In the lab, unstrained C6Al2Cl10N2S4 (P-1) shows a volume of 22.63 Å³/atom (293 K, diffraction).
Task: estimate the rVV10 result for C6Al2Cl10N2S4 in No. 2 (-2% uniaxial strain along [001]).
Answer: mean atomic volume 21.6 Å³ per atom

Task: estimate the r²SCAN result for RaTiF6 in R-3m.
Answer: mean atomic volume 15.1 Å³ per atom

Q: What does PBEsol give for ordered SrAuP0.5As0.5 in No. 187 (+1.2% uniaxial strain along [11-20])?
A: The mean atomic volume is 23.4 Å³ per atom.

Q: What does SevenNet-0 (machine-learned potential) give for NbWMo in No. 12 (at 4 GPa)?
A: The mean atomic volume is 16.5 Å³ per atom.

When unstrained Ag15P4S16Cl3 (I-43d) is measured, the volume is 21.49 Å³/atom (diffraction).
Q: What does r²SCAN give for Ag15P4S16Cl3 in No. 220 (-1.5% biaxial strain in the (110) plane) (remark: doubtful: the cells may differ in a second way, such as a distortion that only some of them made, so their differences needn't come from the stated change)?
A: The mean atomic volume is 21.6 Å³ per atom.

Q: What does r²SCAN give for CaBeZn2S4 in No. 121?
A: The mean atomic volume is 20.1 Å³ per atom.

Task: estimate the PET-OMAD-S (machine-learned potential) result for ordered Sn0.5Ge0.5Se0.125S0.125Te0.75 in No. 6 (+2% biaxial strain in the (001) plane).
Answer: mean atomic volume 27.3 Å³ per atom

Q: What does LDA give for Ba2HfGeO6 in No. 123?
A: The mean atomic volume is 13.0 Å³ per atom.

Task: estimate the r²SCAN result for Pb5Hg2Se2Te5 in No. 160.
Answer: mean atomic volume 31.7 Å³ per atom

Q: What does PBEsol give for CoCuAuAgSn4 in Cm?
A: The mean atomic volume is 19.6 Å³ per atom.

Task: estimate the PET-OMAD-S (machine-learned potential) result for Zn2PN3 in Cmc21 (-2.4% uniaxial strain along [100]).
Answer: mean atomic volume 10.3 Å³ per atom

Q: What does BEEF-vdW give for V6OsCo in No. 200?
A: The mean atomic volume is 13.2 Å³ per atom.

Q: What does MACE-MPA-0 (machine-learned potential) give for Ti2Se3 in No. 11?
A: The mean atomic volume is 20.8 Å³ per atom.

Task: estimate the PET-MAD-S 1.6 (machine-learned potential) result for GePbC in No. 109.
Answer: mean atomic volume 20.4 Å³ per atom

Task: estimate the MACE-MPA-0 (machine-learned potential) result for In7P4Sb3 in No. 160.
Answer: mean atomic volume 30.4 Å³ per atom

Q: What does optB86b-vdW give for MoNi7 in No. 187?
A: The mean atomic volume is 11.1 Å³ per atom.

Q: What does r²SCAN give for RhNiCu3Al5 in P4mm (+1% biaxial strain in the (100) plane)?
A: The mean atomic volume is 12.8 Å³ per atom.

Q: What does r2SCAN+rVV10 give for ZrCuAl in No. 74?
A: The mean atomic volume is 16.1 Å³ per atom.

Q: What does PBEsol give for EuSe2 in No. 129?
A: The mean atomic volume is 23.2 Å³ per atom.

Q: What does r²SCAN give for NbMo6 in R-3m (+1.2% biaxial strain in the (0001) plane)?
A: The mean atomic volume is 16.2 Å³ per atom.

Q: What does r²SCAN give for In6AlSb7 in No. 160 (-1% uniaxial strain along [0001])?
A: The mean atomic volume is 34.2 Å³ per atom.

Task: estimate the HSE12 result for CaLaPTe in R3m.
Answer: mean atomic volume 29.9 Å³ per atom

Task: estimate the MACE-MPA-0 (machine-learned potential) result for Rb2PdNiH6 in No. 164.
Answer: mean atomic volume 14.9 Å³ per atom

Q: What does HSE06 give for TaCo in No. 123 (remark: doubtful: a missing or small moment may come from starting with too little spin, or none)?
A: The mean atomic volume is 13.8 Å³ per atom.

Q: What does MACE-MPA-0 (machine-learned potential) give for Cs3Ag2I in P4/mmm?
A: The mean atomic volume is 47.6 Å³ per atom.

Task: estimate the PBEsol result for W4CoRhAl6 in No. 164.
Answer: mean atomic volume 13.8 Å³ per atom

Task: estimate the r²SCAN result for InGaZnO4 in No. 160 (+3% biaxial strain in the (11-20) plane).
Answer: mean atomic volume 12.1 Å³ per atom

Task: estimate the MS-PBEl result for Ba2HfSTe2Se in No. 71.
Answer: mean atomic volume 33.1 Å³ per atom

Task: estimate the r²SCAN result for Nb5C4N in No. 166.
Answer: mean atomic volume 11.2 Å³ per atom

Q: What does rev-vdW-DF2 give for ScGe2BiTe5 in No. 156?
A: The mean atomic volume is 29.7 Å³ per atom.

Task: estimate the CHGNet 0.3.0 (machine-learned potential) result for Al6NP4As in No. 156.
Answer: mean atomic volume 19.4 Å³ per atom

Task: estimate the BEEF-vdW result for Mg2Al2CdS6 in No. 12.
Answer: mean atomic volume 19.0 Å³ per atom